First-principles data

compound; symmetry; case; method; result; lab value
rock-salt strontium monoselenide; #225; -; HSEsol; volume 29.9 Å3/atom; volume 30.23 Å³/atom (diffraction)
Mn9K6Te4O24; #2; -; r2SCAN+U; formation energy per atom -1.77 eV/atom; -
Cs3Bi; Fm-3m; -; r2SCAN+rVV10; "ρ 5.14 g/cm3; energy relative to competing phases -106 meV atom⁻¹"; density 4.92 g/cm³ (β)
U2Ge (uranium germanide); #62; -; r2SCAN; "ρ 14.05 g/cm3; energy relative to competing phases 46 meV atom⁻¹; cohesion energy 5.20 eV/atom; Fermi-level density of states 1.19 per eV per atom"; -
La-Ni-Zn compound La2Ni2Zn; #71; -; r2SCAN; "ρ 7.52 g/cm3; energy relative to competing phases 3 meV atom⁻¹; cohesion energy 4.05 eV/atom; Fermi-level density of states 0.77 per eV per atom"; -
CsNi2F8 (cesium nickel fluoride); #10; -; r2SCAN+U; volume 16.2 Å3/atom; -
Ti2GeO6; #136; -; r2SCAN; formation energy per atom -2.79 eV/atom; -
BiTeBr (bismuth tellurium bromide); #156; -; HSE06+D3; volume 32.9 Å3/atom; -
CoMnSe2; Pc; -; HSE06; calculated energy gap 2.15 eV; -
Na4BaP2; R-3m; gap: HSE06, wavelength: 589, thickness: 500; r2SCAN with independent particles and HSE06's gap; "polarization anisotropy of the absorption onset 0.04 eV; abs. coeff. (589 nm) 5.31 per μm; maximum theoretical power conversion efficiency (PCE) of a solar absorber layer 500 nm thick 28.8 %; high-frequency dielectric constant ε_∞ in the independent-particle approximation 6.97"; -
H3BOF4; #146; -; PBE; volume 13.7 Å3/atom; H3BOF4 (P-1): volume 9.84 Å³/atom (diffraction)
PdV4S8 (palladium vanadium sulfide); #119; -; r2SCAN; formation energy per atom -0.97 eV/atom; -
LiVO3 (lithium metavanadate); #62; -; HSE06; calculated minimum vertical gap between the valence and conduction bands 4.64 eV; LiVO3 (C2/c): band gap 3.1 eV (powder, 295 K, diffuse reflectance)
Na2MgFeO4 (sodium magnesium iron oxide); #13; -; r2SCAN+U; calculated energy gap 1.27 eV; -
Rb4Li2Y3H11; I4mm; -; PBE; volume 19.9 Å3/atom; -
KTlH4 (potassium thallium hydride); #88; -; HSE06; calculated energy gap 3.94 eV; -